Computed values

- GaN (P42/mnm), at 4 GPa: GFN1-xTB (tight binding) cell volume per atom 13.1 Å3/atom [experiment: GaN (P63mc) at ambient pressure: volume = 11.52 Å³/atom (diffraction)]
- LuCuO2 (R-3m, no. 166), biaxially strained by -1% in the (10-10) plane: HSE06 min. optical phonon freq. at Γ (imag. as negative) 114.5 cm⁻¹
- Ti2ZnGe (P4/mmm, no. 123): PET-MAD-S 1.6 (machine-learned potential) Hill shear modulus 55.64 GPa, E_Hill 145.1 GPa, elastic modulus C11 163.8 GPa, elastic modulus C12 96.52 GPa, elastic modulus C13 95.53 GPa, elastic modulus C33 210.6 GPa
- MoPdGa (P-6m2, no. 187): r2SCAN+SOC formation energy from the elements -0.07 eV atom⁻¹
- Mg4Cu4Sn3Sb (P-43m, no. 215): PBEsol formation energy from the elements -0.23 eV atom⁻¹
- Mg2NiN2 (C2/m, no. 12): PBEsol formation energy from the elements -0.45 eV atom⁻¹
- Lu2CN2O2 (P63/mmc, no. 194): PBEsol static k value 11.7
- ordered CaIn1.5Ga0.5Te4 (Pm, no. 6): PBEsol min. optical phonon freq. at Γ (imag. as negative) 28.04 cm⁻¹
- orthorhombic magnesium silicon nitride, biaxially strained by -0.8% in the (001) plane: r2SCAN+D4 energy difference ΔE with respect to the unstrained lattice 1.983 meV atom⁻¹, avg. in-plane stress (+ = tension) -3.575 GPa
- CsZn4Bi3 (P4/mmm, no. 123): PBEsol cell volume per atom 28.7 Å3/atom
- CaBiO2I (Cmcm): r2SCAN cell volume per atom 21.7 Å3/atom
- RbLiCdS2 (I-4m2): PBEsol static k value 11.1
- ordered Mg0.2Hg0.8S0.2Te0.8 (I-4m2, no. 119): PBEsol elastic modulus C44 17.11 GPa, isotropic Poisson ratio (VRH) 0.364, longitudinal wave velocity of the polycrystalline aggregate 2.927 km s⁻¹, transverse acoustic velocity vT in polycrystalline form 1.352 km s⁻¹, Debye temperature derived from elastic moduli 142.4 K
- PdRh2 (P-3m1, no. 164): PBEsol DOS within ~0.2 eV of EF 1.635 states/eV per atom, average band velocity magnitude at EF 3.577 10⁵ m/s, free-carrier plasma energy averaged over all directions 7.598 eV, in-plane Drude plasma frequency 7.931 eV, ωp ∥ c 6.884 eV, direction-averaged resistivity scaling figure of merit (ρ0λ) 4.287 10⁻¹⁶ Ω m²
- MgSc3Ru2 (P4/mmm, no. 123): PBEsol c-axis resistivity–mean free path product 11.14 10⁻¹⁶ Ω m²
- Ca3SbBrCl2 (P4/mmm, no. 123): GW (G₀W₀@HSE06) calculated band gap 3.81 eV
- SrMgAg2In2 (P-3m1): PET-MAD-S 1.6 (machine-learned potential) min. optical phonon freq. at Γ (imag. as negative) 44.87 cm⁻¹
- CaZnGa4O8 (F-43m, no. 216): HSE06+BSE n_BSE(589 nm) 1.996
- ordered Ge0.25Si0.75 (P-6m2, no. 187), biaxially strained by -1% in the (0001) plane: PBEsol cell volume per atom 20.3 Å3/atom
- AlBP2 (R3m), at 6 GPa: mBEEF cell volume per atom 15.1 Å3/atom
- MgBi4O8 (P-1), -1% biaxial strain in the (001) plane: HSE06 cell volume per atom 15.1 Å3/atom
- ordered Ga0.5Al0.5Sb (C2/m, no. 12): PET-OMat-S+D3(BJ) (machine-learned potential) compression modulus 48 GPa
- Sr2ZnNAs (P21/m, no. 11): PBEsol direction-averaged hole mass mh (harmonic mean) 0.192 mₑ, Hill shear modulus 34.56 GPa, E_Hill 86.05 GPa, isotropic Poisson ratio (VRH) 0.245, longitudinal wave velocity of the polycrystalline aggregate 4.535 km s⁻¹
- Ti3V3MoW2Co3 (Imm2): rev-vdW-DF2 (remark: doubtful: it includes the strain energy of another functional's geometry) formation energy from the elements -0.16 eV atom⁻¹
- KSc2FeO6 (R-3, no. 148), in the KLa2FeO6 lattice: HSE06 maximum local spin moment 2.918 μ_B
- MgLu2IrO6 (R-3): r2SCAN+rVV10 DOS within ~0.2 eV of EF 0.425 states/eV per atom, spin polarisation in the vicinity of the Fermi level -89.91 %, maximum local spin moment 0.511 μ_B
- LiSO3F (C2/m), -1.5% biaxial strain in the (001) plane: r2SCAN+D3(BJ) d_max from F to its first coordination shell 1.570 Å, lattice strain Δd/d0 of the (001) planes 0.957 %
- La6LuScO2 (Fm-3m, no. 225), ε_biax = +1% in the (001) plane, all other strains zero: PBEsol DOS within ~0.2 eV of EF 0.869 states/eV per atom, energy difference ΔE with respect to the unstrained lattice 2.212 meV atom⁻¹, avg. in-plane stress (+ = tension) 1.336 GPa
- Ca3S2Se (P-3m1): HSE06 calculated min. direct gap 3.956 eV
- ZrInAl2 (P4/mmm, no. 123): PET-OMAD-S (machine-learned potential) compression modulus 96 GPa
- Si2STe3 (Cm): LDA formation energy from the elements -0.14 eV atom⁻¹
- ordered Sc2In0.5Al0.25Ga0.25 (Imm2, no. 44): LDA (remark: doubtful: it includes the strain energy of another functional's geometry) formation energy from the elements -0.43 eV atom⁻¹